DFT results

Al4Ga2As3Sb3 (P3m1)
functional: PBEsol
remark: without LO-TO splitting
maximum zone-center phonon frequency (no LO-TO splitting): 358 cm^-1

In2LaPt (Cmcm)
functional: PET-MAD-S 1.6 (machine-learned potential)
remark: without LO-TO splitting
maximum zone-center phonon frequency (no LO-TO splitting): 150 cm^-1

intermetallic PdAu5In2 (Pmm2)
functional: MACE-MPA-0 (machine-learned potential)
remark: without LO-TO splitting
maximum zone-center phonon frequency (no LO-TO splitting): 137 cm^-1

Si3As4 (P-43m), -3% uniaxial strain along [111]
functional: PET-MAD-S 1.6 (machine-learned potential)
remark: without LO-TO splitting
maximum zone-center phonon frequency (no LO-TO splitting): 443 cm^-1

PbHgCuAgS4 (I-4)
functional: PET-OMAD-S (machine-learned potential)
remark: without LO-TO splitting
maximum zone-center phonon frequency (no LO-TO splitting): 284 cm^-1

Y2Ba2O4IBr (P4mm)
functional: SevenNet-0 (machine-learned potential)
remark: without LO-TO splitting
maximum zone-center phonon frequency (no LO-TO splitting): 469 cm^-1

tin silicide (SnSi7) (I-42m), on the lattice of GeSi7
functional: CHGNet 0.3.0 (machine-learned potential)
remark: without LO-TO splitting
maximum zone-center phonon frequency (no LO-TO splitting): 465 cm^-1

Zn2MgSeTe2 (P3m1)
functional: r²SCAN
remark: without LO-TO splitting
maximum zone-center phonon frequency (no LO-TO splitting): 313 cm^-1

C14H14N4O4 (P-1), at 1 GPa
functional: rVV10
remark: without LO-TO splitting
maximum zone-center phonon frequency (no LO-TO splitting): 3147 cm^-1

intermetallic Pd2Fe2Co3 (R3m)
functional: SevenNet-0 (machine-learned potential)
remark: without LO-TO splitting
maximum zone-center phonon frequency (no LO-TO splitting): 342 cm^-1

intermetallic Ti2Fe7 (Fmmm)
functional: PET-OMat-S (machine-learned potential)
remark: without LO-TO splitting
maximum zone-center phonon frequency (no LO-TO splitting): 408 cm^-1

intermetallic Lu2Pt3PdGa2 (P3m1)
functional: MACE-MPA-0 (machine-learned potential)
remark: without LO-TO splitting
maximum zone-center phonon frequency (no LO-TO splitting): 190 cm^-1

Zn4GeSTe4 (I4mm)
functional: SevenNet-0 (machine-learned potential)
remark: doubtful: it relaxed to a cell whose proportions differ from the given one's by over 8%; without LO-TO splitting
maximum zone-center phonon frequency (no LO-TO splitting): 272 cm^-1

CsBrF2 (P6_3/mmc)
functional: BLYP
remark: without LO-TO splitting
maximum zone-center phonon frequency (no LO-TO splitting): 470 cm^-1

Zn4Cd4Se7Te (Pmm2)
functional: Stillinger-Weber (force field)
remark: without LO-TO splitting
maximum zone-center phonon frequency (no LO-TO splitting): 312 cm^-1

Rh3Ni3Ru2Al8 (P4/mmm)
functional: PBEsol
remark: without LO-TO splitting
maximum zone-center phonon frequency (no LO-TO splitting): 400 cm^-1

HgPbBaO2Cl2 (Cm)
functional: PBEsol
remark: without LO-TO splitting
maximum zone-center phonon frequency (no LO-TO splitting): 578 cm^-1

C10H4Br2N4S4 (P21/c)
functional: rVV10
remark: without LO-TO splitting
maximum zone-center phonon frequency (no LO-TO splitting): 3140 cm^-1

HgInTeI (P3m1)
functional: MACE-MPA-0+D3(BJ) (machine-learned potential)
remark: without LO-TO splitting
maximum zone-center phonon frequency (no LO-TO splitting): 196 cm^-1

intermetallic AgCuIn2Bi4 (P3m1)
functional: PET-OMat-S (machine-learned potential)
remark: without LO-TO splitting
maximum zone-center phonon frequency (no LO-TO splitting): 125 cm^-1

intermetallic Ti2WMoCo8 (P3m1)
functional: EAM (force field)
remark: without LO-TO splitting
maximum zone-center phonon frequency (no LO-TO splitting): 408 cm^-1

intermetallic Mg2Fe3In (R-3m)
functional: PET-OMat-S (machine-learned potential)
remark: without LO-TO splitting
maximum zone-center phonon frequency (no LO-TO splitting): 280 cm^-1

intermetallic TiNb9 (P4/mmm)
functional: GFN1-xTB (tight binding)
remark: without LO-TO splitting
maximum zone-center phonon frequency (no LO-TO splitting): 210 cm^-1

Al2Zn2N2SO (Pm)
functional: SevenNet-l3i5 (machine-learned potential)
remark: without LO-TO splitting
maximum zone-center phonon frequency (no LO-TO splitting): 726 cm^-1

C7H9N (C2/c), at 6 GPa
functional: rVV10
remark: without LO-TO splitting
maximum zone-center phonon frequency (no LO-TO splitting): 3139 cm^-1

21H-silicon carbide, -3% biaxial strain in the (0001) plane
functional: r²SCAN
remark: without LO-TO splitting
maximum zone-center phonon frequency (no LO-TO splitting): 1009 cm^-1
measured: unstrained SiC (3-layer polytype, F-43m): highest zone-centre phonon = 795 cm⁻¹ (Raman)

C11H7AuIN (P-1), at 8 GPa
functional: rVV10
remark: without LO-TO splitting
maximum zone-center phonon frequency (no LO-TO splitting): 3204 cm^-1

H3CdSI3 (P1)
functional: PET-MAD-S 1.6+D3(BJ) (machine-learned potential)
remark: without LO-TO splitting
maximum zone-center phonon frequency (no LO-TO splitting): 2296 cm^-1

vanadium nickel germanide (VNi7Ge2) (I4/mmm)
functional: MACE-MPA-0 (machine-learned potential)
remark: without LO-TO splitting
maximum zone-center phonon frequency (no LO-TO splitting): 270 cm^-1

calcium copper silicide (CaCu3Si2) (P6/mmm)
functional: SevenNet-l3i5 (machine-learned potential)
remark: without LO-TO splitting
maximum zone-center phonon frequency (no LO-TO splitting): 324 cm^-1

intermetallic PdPt2Al (P4/mmm)
functional: EAM (force field)
remark: without LO-TO splitting
maximum zone-center phonon frequency (no LO-TO splitting): 285 cm^-1

intermetallic Ti2Nb4Ni9 (P-1)
functional: PBEsol
remark: without LO-TO splitting
maximum zone-center phonon frequency (no LO-TO splitting): 278 cm^-1